Simulation summary

Calculations on rock-salt CdO with HSEsol yield a calculated least direct gap of 2.41 eV. Experimentally, it has a smallest direct gap of 2.3 eV (rocksalt, optical band gap). With r²SCAN0, we obtain for CsCeCdSe$_{3}$ (cesium cerium cadmium selenide) (Cmcm, orthorhombic) (on the r2SCAN+rVV10 structure) a calculated least direct gap of 4.07 eV. As measured, it has a band gap of 2.4 eV (orthorhombic). With BLYP, we obtain for GdN (gadolinium nitride) (Fm-3m, cubic) a calculated least direct gap of 0.20 eV. Experiment gives GdN (rocksalt, Fm-3m) a smallest direct gap of 1.3 eV (film, 300 K, optical measurement). Calculations on BSb (F-43m, cubic) with r²SCAN+D3 yield a calculated least direct gap of 2.96 eV. Calculations on 2H-SnS$_{2}$ (P-3m1, trigonal) (on the r2SCAN+rVV10 structure) with evGW0 yield a calculated least direct gap of 3.09 eV. When it is measured, the smallest direct gap is 2.88 eV (CdI2 type (C6), direct transition, optical absorption). With G0W0 from r²SCAN, we obtain for NaInO2 (R-3m) (on the r2SCAN structure) a calculated least direct gap of 4.31 eV. Measurements on it find a band gap of 3.9 eV (powder). Calculations on ThO2 (Fm-3m) (on the r2SCAN structure) with DD-r²SCANH with spin-orbit coupling yield a calculated least direct gap of 6.99 eV. In experiments on it, the band gap is 5.5 eV (approximate). Calculations on Ba$_{3}$Dy$_{2}$P$_{4}$S$_{16}$ (Pbcn, orthorhombic) (on the r2SCAN structure) with G0W0 from r²SCAN (remark: 4f levels left out) yield a calculated least direct gap of 4.15 eV.